{"formula": "Na2RbBO3", "sg": "Pmmn, No. 59", "case": "silicon substitutional on boron, 1/4 substitution", "xc": "RPBE", "total spin moment per cell [Bohr magnetons]": 1, "maximum local spin moment [Bohr magnetons]": 0.455}
{"formula": "ordered Sn0.5Si0.5O2", "sg": "P2, No. 3", "case": "nitrogen substitutional on oxygen (site 5 of 6), 8.33% N-doped", "xc": "PBE0", "remark": "doubtful", "theoretical largest E_g near the Fermi energy [eV]": 3.194}
{"formula": "ZnMg2Cl6", "sg": "C2/m, No. 12", "xc": "PBE+D3(BJ)", "electron effective mass m* [mₑ]": 0.52}
{"formula": "AuMg", "sg": "R-3m, No. 166", "xc": "PBEsol", "V/N [Å3/atom]": 17.2, "lab value": "AuMg (Pm-3m): volume 17.48 Å³/atom (diffraction)"}
{"formula": "Al3GaAs4", "sg": "P-43m", "xc": "PBEsol", "remark": "doubtful", "V/N [Å3/atom]": 22.9}
{"formula": "VTiO4", "sg": "P-42_1m, No. 113", "xc": "PBEsol", "second-order elastic constant C13 [GPa]": 161.1, "second-order elastic constant C33 [GPa]": 458.2, "second-order elastic constant C44 [GPa]": 119.1, "maximum local spin moment [Bohr magnetons]": 0.720}
{"formula": "Mo4Ta", "sg": "I4/m, No. 87", "case": "titanium substitutional on tantalum, 1/5 substitution", "xc": "LDA", "DOS within ~0.4 eV of E_F [states/eV per atom]": 0.524}
{"formula": "W2MoSi6", "sg": "C222", "case": "neutral Si-on-Mo antisite, 36-atom cell", "xc": "PBE", "mean outward displacement of first-shell atoms from the defect site [Å]": -0.011, "maximum atomic displacement in the host lattice [Å]": 0.049}
{"formula": "SrHfSb2", "sg": "R-3m", "case": "neutral Sb vacancy, 28-atom cell", "xc": "r²SCAN", "DOS within ~0.4 eV of E_F [states/eV per atom]": 0.343}
{"formula": "LaMnSi2", "sg": "Cmcm", "case": "(001) surface, 6.0 Å film", "xc": "RPBE", "vacuum work function [eV]": 3.13}
{"formula": "B2 AlCo", "case": "(110) slab, 11.9-Å-thick slab", "xc": "PET-OMat-S (machine-learned potential)", "specific surface energy [J/m²]": 2.08}
{"formula": "MoVAs2", "sg": "P-3m1, No. 164", "xc": "PBE", "formation energy per atom [eV atom⁻¹]": -0.34}
{"formula": "GaBAl2As2Sb2", "sg": "Cm, No. 8", "xc": "LDA", "V/N [Å3/atom]": 22.7}
{"formula": "Bi3Fe4V4As", "sg": "P-43m, No. 215", "xc": "SevenNet-l3i5 (machine-learned potential)", "bulk elastic modulus [GPa]": 158}
{"formula": "SrVN2", "sg": "P21/c", "case": "(010) surface, 3.7 Å film", "xc": "PBEsol", "specific surface energy [J/m²]": 1.04}
{"formula": "zinc-blende GaAs", "sg": "F-43m", "xc": "PBE", "formation energy per atom [eV atom⁻¹]": -0.35, "lab value": "formation enthalpy -71 kJ/mol (298 K)"}
{"formula": "beta-GaAlO3", "sg": "C2/m", "xc": "PBE", "theoretical band gap E_g [eV]": 2.95, "lab value": "GaAlO3 (alloy, R-3c): band gap 6.45 eV (film, XPS energy-loss onset)"}
{"formula": "Ni", "sg": "Fm-3m", "case": "(111) surface, 8.1 Å film", "xc": "r²SCAN", "magnetic moment per atom [μ_B/atom]": 0.77}
{"formula": "Zr2Al4C5", "sg": "R-3m, No. 166", "case": "tin substitutional on aluminum (site 2 of 2), 8.33% Sn-doped", "xc": "r²SCAN", "DOS within ~0.4 eV of E_F [states/eV per atom]": 0.123}
{"formula": "Al4AuPd", "sg": "R-3m, No. 166", "case": "(11-20) slab, 4.2-Å-thick slab", "xc": "PBE", "DOS within ~0.2 eV of E_F [states/eV per atom]": 0.626}
{"formula": "ordered MoS1.25Se0.75", "sg": "P3m1, No. 156", "case": "neutral selenium-on-molybdenum antisite (site 4 of 4), 36-atom host supercell, chemical potentials taken from the elemental phases", "xc": "PBE+D3(BJ)", "formation energy [eV]": 5.53}
{"formula": "rutile (TiO2)", "case": "(100) slab, 4.6-Å-thick slab", "xc": "PBEsol", "theoretical band gap E_g [eV]": 3.32, "lab value": "bulk TiO2 (rutile, P42/mnm): band gap 3.06 eV (298 K)"}
{"formula": "chalcopyrite InAgSe2", "sg": "I-42d, No. 122", "case": "(110) slab, 8.8-Å-thick slab", "xc": "PBE", "VBM depth below vacuum [eV]": 5.61}
{"formula": "YLaO3", "sg": "P-3m1, No. 164", "case": "strontium substitutional on lanthanum, 1/6 substitution", "xc": "r²SCAN", "a-axis length [Å]": 3.818, "unit-cell edge length c [Å]": 11.99, "average distance from the dopant site to its 7 nearest neighbors [Å]": 2.687, "volume change per atom [%]": 1.164}
{"formula": "Ti3Rb2KP3Br6", "sg": "P-62m, No. 189", "xc": "SevenNet-l3i5 (machine-learned potential)", "formation energy per atom [eV atom⁻¹]": -1.16}
{"formula": "Pt3Mg2O8", "sg": "R-3m, No. 166", "xc": "HSE06@PBE", "theoretical smallest valence-to-conduction band gap at the same k-point [eV]": 3.547}
{"formula": "InSc2N3", "sg": "P-3m1, No. 164", "case": "carbon substitutional on nitrogen (next to 3 In and 3 Sc), 1/12 substitution", "xc": "PBE", "a-axis length [Å]": 3.260, "unit-cell edge length c [Å]": 7.893, "average distance from the dopant site to its 6 nearest neighbors [Å]": 2.298, "volume change per atom [%]": 0.973}
{"formula": "fcc Cu", "case": "(311) slab, 10.7-Å-thick slab", "xc": "PBEsol", "vacuum work function [eV]": 4.57, "lab value": "work function 4.42 eV ((311) face)"}
{"formula": "Cd3Zn2MgO6", "sg": "Cm, No. 8", "xc": "r²SCAN", "harmonic average of the effective mass of holes over crystal directions [mₑ]": 0.504}
{"formula": "Si-II", "case": "substitutional manganese impurity, 1/32 substitution", "xc": "r²SCAN", "DOS within ~0.4 eV of E_F [states/eV per atom]": 0.339, "spin polarization near the Fermi level [%]": -6.01, "total spin moment per cell [Bohr magnetons]": 2.851, "maximum local spin moment [Bohr magnetons]": 3.059}
{"formula": "Ga2InAs3", "sg": "Imm2, No. 44", "case": "(010) slab, 18.7-Å-thick slab", "xc": "SCAN", "electron affinity [eV]": 4.28}
{"formula": "ordered Ta0.5Nb0.5C", "sg": "P4/mmm, No. 123", "case": "(110) slab, 6.7-Å-thick slab", "xc": "optB88-vdW", "remark": "doubtful: it includes the strain energy of another functional's geometry", "specific surface energy [J/m²]": 1.84}